First-principles data

Q: What does r2SCAN meta-GGA give for GaIn4P2As3 [I-4m2]?
A: The frequency of the lowest Γ-point optical mode (negative values denote imaginary frequencies) is 46.25 1/cm.

Q: What does PET-MAD-S 1.6 (machine-learned potential) give for AlSb (aluminum antimonide) (+1% uniaxial strain along [110])?
A: The frequency of the lowest Γ-point optical mode (negative values denote imaginary frequencies) is 302.4 1/cm, the direction-averaged lattice contribution to the thermal conductivity at room temperature is 50.34 W/mK and the average lattice thermal conductivity of the isotopically pure crystal at room temperature is 51.97 W/mK.
In experiments on AlSb (F-43m), the thermal conductivity is 60 W/(m K) (298 K, undoped).

Task: estimate the GGA-PBEsol result for hexagonal ZrAuMg4 [P6/mmm, #191].
Answer: frequency of the lowest Γ-point optical mode (negative values denote imaginary frequencies) -93.69 1/cm

Task: estimate the HSE06 hybrid DFT result for trigonal RbCu3OSe [P3m1, #156].
Answer: frequency of the lowest Γ-point optical mode (negative values denote imaginary frequencies) 46.22 1/cm

Task: estimate the r2SCAN meta-GGA result for rhombohedral AsCrF6 [R-3, #148].
Answer: frequency of the lowest Γ-point optical mode (negative values denote imaginary frequencies) 113.1 1/cm

Q: What does r2SCAN meta-GGA give for trigonal LuHfNbO6 [P-31c, #163]?
A: The frequency of the lowest Γ-point optical mode (negative values denote imaginary frequencies) is 49.17 1/cm, the one-third of the trace of the high-frequency dielectric tensor is 4.516, the long-wavelength refractive index n∞ averaged over polarisation directions is 2.125 and the optical anisotropy Δn (ne − no) is -0.239.

Task: estimate the HSE06 hybrid DFT result for L12 Fe3Pt [Pm-3m] (+1.5% biaxial strain in the (111) plane) (remark: doubtful: the cells may be in different spin or electronic states, so their differences needn't come from the stated change).
Answer: frequency of the lowest Γ-point optical mode (negative values denote imaginary frequencies) 157.2 1/cm

Q: What does GGA-PBEsol give for tetragonal AgCu2I4 [P-42m, #111] (+2.4% biaxial strain in the (001) plane)?
A: The frequency of the lowest Γ-point optical mode (negative values denote imaginary frequencies) is 43.86 1/cm.

Q: What does PET-OMat-S+D3(BJ) (machine-learned potential) give for rhombohedral Sc2GeSe4 [R-3m, #166]?
A: The frequency of the lowest Γ-point optical mode (negative values denote imaginary frequencies) is 19.44 1/cm.

Q: What does HISS give for cubic LiRu2Si [Fm-3m, #225] (on the lattice of LiCo2Si)?
A: The frequency of the lowest Γ-point optical mode (negative values denote imaginary frequencies) is 266.2 1/cm.

Q: What does r2SCAN+D3(BJ) give for alpha-quartz germanium dioxide?
A: The frequency of the lowest Γ-point optical mode (negative values denote imaginary frequencies) is 124.0 1/cm, the one-third of the trace of the high-frequency dielectric tensor is 2.980, the long-wavelength refractive index n∞ averaged over polarisation directions is 1.726 and the optical anisotropy Δn (ne − no) is 0.029.
Experimentally, it has a refractive index of 1.708 (crystalline, 4-coordinated Ge, at 589 nm, mean over crystal directions if anisotropic) and a size of the birefringence of 0.04 (hexagonal). Experimentally, GeO2 (P42/mnm) has an electronic permittivity of 4.1 (in the basal plane).

Q: What does SevenNet-0+D3(BJ) (machine-learned potential) give for monoclinic ordered Hf0.5Zr0.5S2 [P2/m, #10] (-3% uniaxial strain along [010])?
A: The frequency of the lowest Γ-point optical mode (negative values denote imaginary frequencies) is 27.28 1/cm.

Task: estimate the PET-OMat-S (machine-learned potential) result for WRu2Co [P4/mmm].
Answer: frequency of the lowest Γ-point optical mode (negative values denote imaginary frequencies) 111.8 1/cm

Q: What does HSE06 hybrid DFT give for rhombohedral ordered Mg0.4Cd0.6S0.6Se0.4 [R3m, #160]?
A: The frequency of the lowest Γ-point optical mode (negative values denote imaginary frequencies) is 28.91 1/cm.

Task: estimate the DFT-LDA result for Heusler NbRu2Al.
Answer: frequency of the lowest Γ-point optical mode (negative values denote imaginary frequencies) 205.4 1/cm

Q: What does r2SCAN+rVV10 give for trigonal TiMnTe4 [P-3m1, #164]?
A: The frequency of the lowest Γ-point optical mode (negative values denote imaginary frequencies) is 21.96 1/cm.

Task: estimate the GGA-PBEsol result for monoclinic ordered Na0.5Li0.5CdI3 [Cm, #8].
Answer: frequency of the lowest Γ-point optical mode (negative values denote imaginary frequencies) 15.09 1/cm, one-third of the trace of the high-frequency dielectric tensor 4.310 and long-wavelength refractive index n∞ averaged over polarisation directions 2.076

Q: What does PET-MAD-S 1.6 (machine-learned potential) give for InAl3As2Sb2 [R3m]?
A: The frequency of the lowest Γ-point optical mode (negative values denote imaginary frequencies) is 37.89 1/cm.

Task: estimate the SevenNet-l3i5 (machine-learned potential) result for orthorhombic ZnAsS [Pmn21, #31].
Answer: frequency of the lowest Γ-point optical mode (negative values denote imaginary frequencies) 34.65 1/cm

Task: estimate the PET-MAD-S 1.6+D3(BJ) (machine-learned potential) result for tetragonal CdSiN2 [I-42d, #122] (+2.4% biaxial strain in the (001) plane).
Answer: frequency of the lowest Γ-point optical mode (negative values denote imaginary frequencies) 122.2 1/cm

Q: What does PET-OMat-S (machine-learned potential) give for monoclinic FeCo3Pd2 [P2/m, #10] (on the lattice of FeCo3Ni2)?
A: The frequency of the lowest Γ-point optical mode (negative values denote imaginary frequencies) is 115.9 1/cm.

Q: What does HISS give for trigonal PbSi2CGe2 [P3m1, #156]?
A: The frequency of the lowest Γ-point optical mode (negative values denote imaginary frequencies) is 66.19 1/cm.

Q: What does PET-OMat-S (machine-learned potential) give for CsCl-type CoFe (-1% biaxial strain in the (111) plane)?
A: The frequency of the lowest Γ-point optical mode (negative values denote imaginary frequencies) is 236.3 1/cm.

Task: estimate the PET-OMat-S+D3(BJ) (machine-learned potential) result for tetragonal BeHg3S4 [I-42m, #121].
Answer: frequency of the lowest Γ-point optical mode (negative values denote imaginary frequencies) 31.94 1/cm, direction-averaged lattice contribution to the thermal conductivity at room temperature 0.970 W/mK, 300 K lattice thermal conductivity (LTC) transverse to the c axis 1.043 W/mK, phonon thermal conductivity along the c-axis at room temperature 0.825 W/mK and average lattice thermal conductivity of the isotopically pure crystal at room temperature 0.971 W/mK

Q: What does HSE06 hybrid DFT give for orthorhombic Pb2IrO3 [Immm, #71]?
A: The frequency of the lowest Γ-point optical mode (negative values denote imaginary frequencies) is -134.3 1/cm.

Task: estimate the r2SCAN meta-GGA result for cubic Cr7Ge [Pm-3, #200] (+0.5% biaxial strain in the (001) plane).
Answer: frequency of the lowest Γ-point optical mode (negative values denote imaginary frequencies) 159.1 1/cm

Q: What does SevenNet-l3i5 (machine-learned potential) give for rhombohedral LiNO3 (lithium nitrate) [R-3c, #167]?
A: The frequency of the lowest Γ-point optical mode (negative values denote imaginary frequencies) is 121.1 1/cm.

Q: What does r2SCAN meta-GGA give for cubic MgVFe4 [F-43m, #216] (remark: doubtful)?
A: The frequency of the lowest Γ-point optical mode (negative values denote imaginary frequencies) is 152.6 1/cm.

Q: What does PET-OMat-S (machine-learned potential) give for Zr2WMo [P4mm]?
A: The frequency of the lowest Γ-point optical mode (negative values denote imaginary frequencies) is 105.3 1/cm.

Q: What does GGA-PBEsol give for tetragonal NaGaTe2 [I4/mcm, #140]?
A: The frequency of the lowest Γ-point optical mode (negative values denote imaginary frequencies) is 60.68 1/cm.

Q: What does GGA-PBEsol give for cubic ordered Ba0.25Sr0.75O [Pm-3m, #221] (+2% biaxial strain in the (001) plane)?
A: The frequency of the lowest Γ-point optical mode (negative values denote imaginary frequencies) is 40.23 1/cm.

Q: What does GGA-PBEsol give for rhombohedral ordered Mg0.6Zn0.4S [R3m, #160] (on the lattice of Cd3Zn2S5)?
A: The frequency of the lowest Γ-point optical mode (negative values denote imaginary frequencies) is 47.53 1/cm, the one-third of the trace of the high-frequency dielectric tensor is 4.885, the long-wavelength refractive index n∞ averaged over polarisation directions is 2.210 and the optical anisotropy Δn (ne − no) is -0.044.